{"compound": "ZnCdTe2", "space_group": "Pmc21, No. 26", "method": "DFT-PBEsol", "theoretical direct gap E_g,dir [eV]": 0.872}
{"compound": "Zn3CdS4", "space_group": "P-4m2, No. 115", "method": "N12-SX", "theoretical direct gap E_g,dir [eV]": 3.045, "experiment": "Cd0.25Zn0.75S (alloy, P63mc): band gap = 3.2 eV (film, optical absorption)"}
{"compound": "BaCa4Te5", "space_group": "I4/mmm, No. 139", "system": "with the lattice vectors of Ca4PbTe5", "method": "r²SCAN+rVV10", "theoretical direct gap E_g,dir [eV]": 1.585}
{"compound": "Bi4Mg5Sr", "space_group": "P-3m1, No. 164", "method": "DFT-r2SCAN", "theoretical direct gap E_g,dir [eV]": 0.676}
{"compound": "AlGa3P2As2", "space_group": "Amm2, No. 38", "method": "DFT-HSE06", "theoretical direct gap E_g,dir [eV]": 2.092}
{"compound": "Sb2Se2Te", "space_group": "R-3m, No. 166", "system": "under 1.5 GPa pressure", "method": "HSE03", "theoretical direct gap E_g,dir [eV]": 0.483}
{"compound": "Al3PAs2", "space_group": "P3m1, No. 156", "method": "TASK", "theoretical direct gap E_g,dir [eV]": 3.141}
{"compound": "Ga2Fr2P2O", "space_group": "C2/m, No. 12", "method": "DFT-r2SCAN", "theoretical direct gap E_g,dir [eV]": 1.420}
{"compound": "AlNaS2", "space_group": "C2/c, No. 15", "system": "with the lattice vectors of InAlS2", "method": "DD-RSH-CAM", "theoretical direct gap E_g,dir [eV]": 5.134}
{"compound": "monoclinic HfO2", "system": "shear strain of +2.25% between the [001] and [010] directions", "method": "GW (G₀W₀@r²SCAN)", "theoretical direct gap E_g,dir [eV]": 5.916, "experiment": "unstrained HfO2 (monoclinic, P21/c): smallest direct gap = 5.61 eV (powder, 300 K, diffuse reflectance)"}
{"compound": "Al2CO", "space_group": "R-3m, No. 166", "system": "(10-10) biaxial strain, ε_∥ = +2.25%, ε_⊥ = 0", "method": "PBE0", "theoretical direct gap E_g,dir [eV]": 2.176}
{"compound": "Cd4SSeTe2", "space_group": "R3m", "system": "-0.5% biaxial strain in the (0001) plane", "method": "mBEEF", "theoretical direct gap E_g,dir [eV]": 0.620}
{"compound": "Cu3PS4", "space_group": "I-42m, No. 121", "method": "HISS", "theoretical direct gap E_g,dir [eV]": 2.795}
{"compound": "NaCl-type MgSe", "system": "(001) in-plane biaxial strain of -2%", "method": "QSGW", "theoretical direct gap E_g,dir [eV]": 4.689, "experiment": "unstrained MgSe (zincblende, F-43m): band gap = 4.0 eV"}
{"compound": "AlSiS", "space_group": "R-3m, No. 166", "system": "(0001) in-plane biaxial strain of +1.5%", "method": "HSE06+D3(BJ)", "theoretical direct gap E_g,dir [eV]": 2.233}
{"compound": "GaS", "space_group": "R-3m", "system": "+0.75% shear strain between [11-20] and [0001]", "method": "HSE06+D3", "theoretical direct gap E_g,dir [eV]": 2.685, "E(ε) − E(0) [meV atom⁻¹]": 0.033, "τ [GPa]": 0.041, "experiment": "GaS (3-layer polytype, R-3m): band gap = 2.55 eV (film, room-temperature photoluminescence)"}
{"compound": "Bi2TeO6", "space_group": "Ccce, No. 68", "method": "evGW@r²SCAN", "theoretical direct gap E_g,dir [eV]": 3.636}
{"compound": "ZnRb2O2", "space_group": "Ibam, No. 72", "method": "TASK", "theoretical direct gap E_g,dir [eV]": 4.155}
{"compound": "GaAuSe2", "space_group": "C2, No. 5", "method": "evGW0@PBEsol", "theoretical direct gap E_g,dir [eV]": 2.567}
{"compound": "Sn3TiS3Se5", "space_group": "P3m1, No. 156", "method": "optB88-vdW", "theoretical direct gap E_g,dir [eV]": 0.427}
{"compound": "CsSeO4", "space_group": "P-1, No. 2", "method": "OFR2", "remark": "doubtful: it relaxed to a cell whose proportions differ from the given one's by over 8%", "theoretical direct gap E_g,dir [eV]": 3.348}
{"compound": "SnSe2", "space_group": "R-3m, No. 166", "system": "under 3 GPa pressure", "method": "TPSSh", "theoretical direct gap E_g,dir [eV]": 0.806, "experiment": "SnSe2 (CdI2 type (C6), P-3m1) at ambient pressure: smallest direct gap = 1.62 eV (direct transition, optical absorption)"}
{"compound": "ZrBaN2", "space_group": "P4/nmm, No. 129", "method": "DFT-PBEsol", "theoretical direct gap E_g,dir [eV]": 0.938, "experiment": "smallest direct gap = 1.99 eV (298 K, diffuse reflectance)"}
{"compound": "BeHg2ZnTe4", "space_group": "Pmm2", "method": "r²SCAN0", "theoretical direct gap E_g,dir [eV]": 2.130}
{"compound": "SnGeSi6", "space_group": "P-42m, No. 111", "system": "(001) in-plane biaxial strain of -1.2%", "method": "DFT-HSE06", "theoretical direct gap E_g,dir [eV]": 0.570}
{"compound": "Cd4MgTe5", "space_group": "R3m, No. 160", "method": "DFT-PBEsol", "theoretical direct gap E_g,dir [eV]": 0.862}
{"compound": "wurtzite GaP", "system": "under 1.5 GPa pressure", "method": "GW (G₀W₀@PBE)", "theoretical direct gap E_g,dir [eV]": 2.080, "experiment": "GaP (wurtzite, P63mc): band gap = 2.13 eV (nanostructure, 4 K)"}
{"compound": "LaCsTe2", "space_group": "R-3m, No. 166", "method": "HSEsol", "theoretical direct gap E_g,dir [eV]": 2.668}
{"compound": "KRbSb2S4", "space_group": "C2, No. 5", "method": "r²SCANh+SOC", "theoretical direct gap E_g,dir [eV]": 2.448}
{"compound": "AlGa4ScN6", "space_group": "P3m1, No. 156", "method": "DFT-HSE06", "theoretical direct gap E_g,dir [eV]": 3.520}
{"compound": "AlGa2InSb2As2", "space_group": "Cm, No. 8", "method": "r²SCAN+SOC", "theoretical direct gap E_g,dir [eV]": 0.414}
{"compound": "AlIn5N6", "space_group": "P-4m2, No. 115", "method": "TASK", "theoretical direct gap E_g,dir [eV]": 0.780}